Simulation summary

Calculations on tetragonal MgS (space group P42/mnm) (+2% isotropic strain within the (110) plane) with LDA yield a computed E_gap of 2.97 eV.

Calculations on trigonal Nb3Ta3CN2 (space group P3m1) with PET-OMAD-S (machine-learned potential) yield a bulk elastic modulus of 235 GPa.

Calculations on monoclinic TaHfGe4 (space group C2/m) with PET-OMat-S (machine-learned potential) (remark: without LO-TO splitting) yield a highest Γ-point phonon frequency of 184 cm^-1.

Experimentally, MoCaO4 (I41/a) has a formation enthalpy of -1541.4 kJ/mol (single crystal, 298 K). Calculations on tetragonal MoCaO4 (space group P4/nbm) with optB86b-vdW yield a formation enthalpy of -2.75 eV atom⁻¹.

Calculations on tetragonal InRu3SiGe (space group I4/mmm) with PET-OMat-S (machine-learned potential) yield a bulk elastic modulus of 190 GPa.

As measured, ZrO2 (P21/c) has a volume of 11.72 Å³/atom (diffraction). Calculations on rutile-type ZrO2 with SCAN yield a volume per atom of 12.8 Å^3/atom.

Calculations on trigonal Mo3NbCN3 (space group P3m1) with rev-vdW-DF2 yield a D(E) averaged from about 0.2 eV below to about 0.2 eV above EF of 0.324 states/eV per atom.

With PBEsol, we obtain for K2Li2SnTe4 (space group Fmm2) a minimum optical phonon frequency ω_min at the Γ point (imaginary modes negative) of 42.26 cm^-1.

Calculations on rhombohedral KFrBr2 (space group R-3m) (lattice parameters set to FrKCl2 values) with PBEsol yield a static εr of 4.9.

Calculations on Sr2PtCu3 (space group R-3m) (on the lattice of Sr2PtPd3) with r2SCAN yield a D(E) averaged from about 0.2 eV below to about 0.2 eV above EF of 0.471 states/eV per atom, a directionally averaged bare plasma frequency of 3.100 eV, an in-plane Drude plasma frequency of 2.669 eV, a c-axis Drude plasma frequency of 3.819 eV, a directionally averaged resistivity–mean free path product of 23.55 10⁻¹⁶ Ω m² and a ρ0λ within the basal plane of 29.36 10⁻¹⁶ Ω m².

Calculations on LiClF2 (space group R-3m) with r2SCAN yield a density of 2.480 g cm⁻³, a mean NN distance of 1.951 Å, a unit cell dimension a of 3.323 Å and an average distance from the Li site to its 6 nearest neighbors of 2.129 Å.

With r2SCAN, we obtain for rhombohedral ZnPb4S4Se (space group R3m) a density of 5.748 g cm⁻³, a mean NN distance of 2.650 Å, a unit cell dimension a of 4.050 Å, a c-axis lattice parameter of 67.20 Å and an average distance from the Pb site to its 4 nearest neighbors of 2.899 Å.

With BEEF-vdW, we obtain for tetragonal ordered In0.5Al0.5Sb (space group P4/mmm) a formation enthalpy of 0.16 eV atom⁻¹.

With HSE06, we obtain for tetragonal Al5PtNi4 (space group P4/mmm) (remark: without LO-TO splitting) a highest Γ-point phonon frequency of 368 cm^-1.

With HSE06, we obtain for LaPdTe (space group P-6m2) a formation enthalpy of -1.42 eV atom⁻¹.

Calculations on cubic MnNbRb2F6 (space group Fm-3m) with MACE-MPA-0 (machine-learned potential) yield a longitudinal wave velocity of the polycrystalline aggregate of 4.881 km/s, a shear sound speed (polycrystalline) of 2.177 km/s and an elastic-constant Debye temperature TD of 282.3 K.

With PBE0, we obtain for tetragonal SnIn2S (space group I-42d) (remark: doubtful: the run may have ended in a false, metastable or unconverged electronic or spin state) a computed lowest direct bandgap of 0.161 eV.

Calculations on trigonal Zn3CdMg2Te6 (space group P3m1) with optB86b-vdW yield a formation enthalpy of -0.54 eV atom⁻¹.

Calculations on Cr2PdNi3P3 (space group Amm2) with PBEsol yield a D(E) averaged from about 0.4 eV below to about 0.4 eV above EF of 0.668 states/eV per atom, a degree of spin polarisation around EF of 10.11 %, a Voigt–Reuss–Hill shear modulus of 84.11 GPa, a Young's modulus E in the Hill approximation of 219.4 GPa, a maximum phonon frequency at Γ (simulation cell) of 411.1 cm^-1 and a largest on-site spin moment of 1.524 Bohr magnetons.

With SevenNet-0 (machine-learned potential), we obtain for Zr3Ta3SiAs2 (space group P-62m) a volume per atom of 18.4 Å^3/atom.

With LDA, we obtain for CsMgAgSe2 (space group Cmme) a formation enthalpy of -0.96 eV atom⁻¹.

Calculations on Mn2GaSi (space group P4/mmm) with PBEsol yield a D(E) averaged from about 0.2 eV below to about 0.2 eV above EF of 0.661 states/eV per atom, an average vF of 3.682 10⁵ m/s, a degree of spin polarisation around EF of -47.85 %, a Voigt–Reuss–Hill shear modulus of 66.35 GPa, a Young's modulus E in the Hill approximation of 176.4 GPa and a c11 of 314.8 GPa.

Calculations on orthorhombic MgCa2PAs (space group Cmc21) with LDA yield a computed lowest direct bandgap of 1.406 eV.

With r2SCAN, we obtain for Sr2MgAl (space group R3m) a formation enthalpy of -0.06 eV atom⁻¹.

Calculations on rhombohedral Al4CuPtRh2 (space group R-3m) with HSE06 yield a volume per atom of 13.4 Å^3/atom.

Calculations on tetragonal VGeO4 (space group I-4) with PET-OMat-S (machine-learned potential) yield a c44 of 8.82 GPa, a Poisson's ratio (Voigt–Reuss–Hill average) of 0.265, a longitudinal wave velocity of the polycrystalline aggregate of 3.276 km/s, a shear sound speed (polycrystalline) of 1.852 km/s and an elastic-constant Debye temperature TD of 229.2 K.

Calculations on monoclinic FeRbSe2 (space group C2/c) with PBEsol yield a volume per atom of 27.7 Å^3/atom.

With LDA, we obtain for triclinic ordered In0.5Al0.25Ga0.25Se (space group P1) a volume per atom of 25.0 Å^3/atom.

With PET-MAD-S 1.6+D3(BJ) (machine-learned potential), we obtain for trigonal TeAsF (space group P3m1) (remark: doubtful: it relaxed to a cell whose proportions differ from the given one's by over 8%) a formation enthalpy of -0.84 eV atom⁻¹.

With r2SCAN-L, we obtain for monoclinic ordered Mg0.5Cd0.25Zn0.25O (space group Cm) (+1% isotropic strain within the (001) plane) a computed lowest direct bandgap of 1.614 eV.

Calculations on monoclinic KC2N2Br (space group C2/m) with M08-HX yield a computed lowest direct bandgap of 8.431 eV.

Calculations on trigonal ZnMg5S2Te4 (space group P3m1) (+2.4% isotropic strain within the (0001) plane) with AM05 yield a computed lowest direct bandgap of 1.772 eV.